Calculated properties

Within LDA, AlAuNb (P-6m2) (on the lattice of HfAuAl) is found to have a DOS near EF (about ±0.2 eV) of 0.596 states/eV per atom and an average electron speed at the Fermi level of 2.637 10⁵ m/s. MgSr4Te5 (R-3m) was studied in r²SCAN, where its ΔEf equals -1.81 eV per atom. ZrLi2KCsSe4 (P2) was studied in r²SCAN, where its lowest q = 0 optical phonon frequency ν_opt (minus sign if imaginary) equals 21.41 cm-1, its mean clamped-ion dielectric constant equals 3.779 and its direction-averaged n(0) equals 1.944. Within GGA-PBEsol, InIrHfMg (F-43m) is found to have an average volume per atom of 17.4 Å³/atom. MoBr6 (P-31m) (at 3 GPa) was studied in HSE06+D3(BJ), where its average volume per atom equals 24.6 Å³/atom. Ba2H3Br (P-3m1) was studied in HSE06, where its calculated minimum direct band gap equals 3.438 eV. VTe2 (vanadium ditelluride) (P-3m1) was studied in BEEF-vdW, where its total magnetic moment per atom equals 0.40 μB per atom. K2AlH5 (P4/mmm) was studied in LDA, where its calculated minimum direct band gap equals 2.321 eV. CrAlSe3 (Cmc21) was studied in r2SCAN+rVV10, where its average electron effective mass equals 0.78 m_e. Within r²SCAN, lucabindiite (KAs4O6Cl) is found to have an average volume per atom of 17.8 Å³/atom. When it is measured, the volume is 17.68 Å³/atom (diffraction). Within r2SCAN+rVV10, Pb2Sb2O7 (lead antimonate) (Imma) is found to have an average volume per atom of 13.9 Å³/atom. In experiments on Pb2Sb2O7 (Fd-3m), the volume is 12.78 Å³/atom (diffraction). In2Ga3As4Bi (I-4m2) was studied in GGA-PBEsol (remark: without LO-TO splitting), where its highest Γ-point phonon frequency equals 246 cm-1. Within GGA-PBEsol, ordered CaCd1.5Zn0.5O3 (C2) (remark: without LO-TO splitting) is found to have a highest Γ-point phonon frequency of 589 cm-1. Within GGA-PBEsol, Cu2AuHf3 (P4/mmm) is found to have a calculated Eg of 0.00 eV. YSc4N5 (I4/m) was studied in GGA-PBEsol, where its ΔEf equals -2.01 eV per atom. Within vdW-DF3-opt2, Be6S5O (P31m) is found to have an average electron effective mass of 0.51 m_e.